Simulation summary

InGa₂P₃ (No. 146), at p = 4.5 GPa by HSE06@PBE => calculated direct gap E_g,dir 1.819 eV
ordered Mg₀.₅Cd₀.₂₅Zn₀.₂₅O (No. 12), under biaxial strain of +1% in the (100) plane by HSE06+D3(BJ)-ATM (remark: doubtful: it includes the strain energy of another functional's geometry) => strain energy 5.542 meV atom⁻¹
MoTe2, sheet by DFT-r2SCAN => conduction band minimum below the vacuum level 3.9 eV
GeO₂ (No. 205) by MS2 => calculated direct gap E_g,dir 0.915 eV [expt.: GeO2 (rutile, P42/mnm): band gap = 4.68 eV]
SnO2 (P6422) by DFT-r2SCAN => volume 23 Å³/atom [expt.: SnO2 (P42/mnm): volume = 11.92 Å³/atom (diffraction)]
ordered ZnS₀.₅Te₀.₅ (No. 160) by PET-OMAD-S (machine-learned potential) => lowest q = 0 optical phonon frequency ν_opt (minus sign if imaginary) 48.92 1/cm
Zn₂AsI (No. 166) by WC => DOS near E_F (about ±0.2 eV) 0.253 states/eV per atom, ⟨v_F⟩ 6.691 10⁵ m/s
PbBi₂HfO₆ (No. 25) by DFT-PBEsol => volume 17 Å³/atom
LiGaGe-type LiZnSb, at p = 6 GPa by DFT-PBE => volume 19 Å³/atom
InGa₅Sb₆ (No. 146) by DFT-PBEsol => enthalpy of formation -0.1 eV per atom
RuBiO₃ (No. 148) by PBE+D3(BJ) => theoretical density 8.117 g/cm³, mean NN distance 2.059 Å, a-axis lattice constant 5.264 Å, lattice parameter c 18.32 Å, mean distance between the ruthenium site and the 6 closest atoms 2.034 Å
ordered Ga₀.₇₅Al₀.₂₅P₀.₂₅Sb₀.₇₅ (No. 8) by DFT-PBE => enthalpy of formation -0.2 eV per atom